DFT results

r2SCAN run on AuAgY2Ca2Te6 [Amm2, orthorhombic], +2% biaxial strain in the (001) plane finished: E_strain = 5.273 meV atom⁻¹, average in-plane stress (σxx + σyy)/2 (tensile > 0) = 1.385 GPa
PBEsol+DMFT run on MnS2 [R-3m, rhombohedral], +2.4% biaxial strain in the (0001) plane finished: long-time d-shell moment in the paramagnet (maximum over sites) = 3.216 μB, maximum short-time (τ = 0) d-shell moment = 3.443 μB
Stillinger-Weber (force field) run on zincblende ZnS finished: average volume per atom = 19.7 Å³ per atom; vs measured: volume 20.51 Å³/atom (diffraction)
DSH run on ZnSe, +1.5% uniaxial strain along [111] finished: theoretical bandgap energy = 2.74 eV; vs measured: unstrained ZnSe (sphalerite, F-43m): band gap 2.58 eV (at Γ)
r2SCAN run on ordered In0.75Al0.25Sb0.5As0.5 [R3m, rhombohedral], +2.4% biaxial strain in the (0001) plane, other dimensions held finished: lowest optical-branch frequency at the BZ center (negative for an imaginary mode) = 32.19 cm⁻¹
r²SCAN+D3(BJ) run on HfNI [P4/nmm, tetragonal] (remark: without LO-TO splitting) finished: highest phonon wavenumber at q = 0 (without LO–TO splitting) = 702 cm⁻¹
HISS run on L12 Rh3V, +2.4% uniaxial strain along [001] (remark: without LO-TO splitting) finished: highest phonon wavenumber at q = 0 (without LO–TO splitting) = 260 cm⁻¹
r2SCAN run on InK3Br4 [I4/mmm, tetragonal], +1.2% biaxial strain in the (001) plane finished: lowest optical-branch frequency at the BZ center (negative for an imaginary mode) = -27.02 cm⁻¹, mean high-frequency relative permittivity = 3.146, static refractive index n(0) averaged over directions = 1.774
r2SCAN run on Cu2V3 [I4/mmm, tetragonal], at 6 GPa (remark: without LO-TO splitting) finished: highest phonon wavenumber at q = 0 (without LO–TO splitting) = 330 cm⁻¹
r2SCAN run on BaCo2Ge2 [I4/mmm] finished: density of states within about 0.2 eV of the Fermi energy = 0.342 states/eV per atom
PBEsol run on ZnCdMgTe3 [P1, triclinic] finished: hole effective mass (harmonic mean over directions) = 0.244 m_0, shear modulus (VRH average) = 15.57 GPa, Young's modulus (Voigt–Reuss–Hill average) = 41.56 GPa, ν_VRH = 0.335, longitudinal sound speed in the polycrystalline material = 3.505 km/s
r2SCAN run on WZnO4 [I41/a, tetragonal] finished: static εr = 20.4; vs measured: WZnO4 (P2/c): static permittivity 15 (microwave permittivity)
PBEsol run on Ag2GeS2Te [Imm2, orthorhombic] (remark: without LO-TO splitting) finished: highest phonon wavenumber at q = 0 (without LO–TO splitting) = 380 cm⁻¹
PBEsol run on SnCa6S8 [Fm-3m, cubic] finished: hole effective mass (harmonic mean over directions) = 0.516 m_0, shear modulus (VRH average) = 34.28 GPa, Young's modulus (Voigt–Reuss–Hill average) = 84.61 GPa, single-crystal elastic constant C11 = 114.2 GPa, single-crystal elastic constant C12 = 22.43 GPa
MS1 run on ordered Ga0.5Al2.5N2P [P3m1, trigonal] (remark: doubtful: it includes the strain energy of another functional's geometry) finished: E_f = -0.86 eV atom⁻¹
r2SCAN run on Hg3K3Rb3TeSe2 [Imm2, orthorhombic] (remark: doubtful) finished: hole effective mass (harmonic mean over directions) = 0.719 m_0
TPSS run on FeSi [Pm-3m], -1% biaxial strain in the (110) plane finished: avg. Fermi velocity vF = 1.570 10⁵ m/s, E_strain = 3.075 meV atom⁻¹, average in-plane stress (σxx + σyy)/2 (tensile > 0) = -4.834 GPa
PBEsol run on SnLiNO [R3m, rhombohedral] finished: hole effective mass (harmonic mean over directions) = 0.728 m_0, shear modulus (VRH average) = 41.19 GPa, Young's modulus (Voigt–Reuss–Hill average) = 106.4 GPa, single-crystal elastic constant C11 = 204.8 GPa, single-crystal elastic constant C12 = 74.68 GPa
PET-OMAD-S (machine-learned potential) run on ordered InAs0.75Sb0.25 [R3m, rhombohedral], -0.5% biaxial strain in the (0001) plane (remark: without LO-TO splitting) finished: highest phonon wavenumber at q = 0 (without LO–TO splitting) = 213 cm⁻¹
r2SCAN run on TlCsSe [C2/m, monoclinic] (remark: without LO-TO splitting) finished: highest phonon wavenumber at q = 0 (without LO–TO splitting) = 124 cm⁻¹
OFR2 run on AlSrO3 [Pm-3m, cubic] finished: theoretical bandgap energy = 0.00 eV
PET-OMat-S (machine-learned potential) run on MgIr3 [Imm2] (remark: without LO-TO splitting) finished: highest phonon wavenumber at q = 0 (without LO–TO splitting) = 339 cm⁻¹
AM05 run on V5Ge [Cmmm, orthorhombic] finished: average volume per atom = 13.0 Å³ per atom
SOGGA run on Ag4CaP2 [Cmmm, orthorhombic], at 5 GPa finished: average volume per atom = 16.7 Å³ per atom
MACE-MPA-0 (machine-learned potential) run on ZnTeO4 [P2/c, monoclinic], +1.2% biaxial strain in the (010) plane finished: E_strain = 2.368 meV atom⁻¹, average in-plane stress (σxx + σyy)/2 (tensile > 0) = 2.671 GPa
r2SCAN run on Zn3CuAgLa [Amm2, orthorhombic] finished: density of states within about 0.4 eV of the Fermi energy = 0.471 states/eV per atom
AM05 run on SrCaO4 [C2] finished: electron effective mass m* = 1.21 m_0
r2SCAN run on ordered Cd0.6Zn0.4Se0.4Te0.6 [R3m, rhombohedral] (remark: without LO-TO splitting) finished: highest phonon wavenumber at q = 0 (without LO–TO splitting) = 217 cm⁻¹
GLLB-SC run on ZnCd3Mg2Se6 [C222, orthorhombic] finished: theoretical bandgap energy = 2.52 eV
PET-OMAD-S (machine-learned potential) run on AlB5N6 [P3m1], +2.25% biaxial strain in the (0001) plane, other dimensions held finished: E_strain = 16.91 meV atom⁻¹, average in-plane stress (σxx + σyy)/2 (tensile > 0) = 17.32 GPa
EAM (force field) run on Ni3Co [I4/mmm, tetragonal] finished: bulk modulus = 180 GPa
r2SCAN run on C40 CrSi2 [P6222], -2% biaxial strain in the (0001) plane (remark: without LO-TO splitting) finished: highest phonon wavenumber at q = 0 (without LO–TO splitting) = 510 cm⁻¹; vs measured: unstrained CrSi2 (P6422): highest zone-centre phonon 456 cm⁻¹ (single crystal, 295 K, circularly polarised Raman)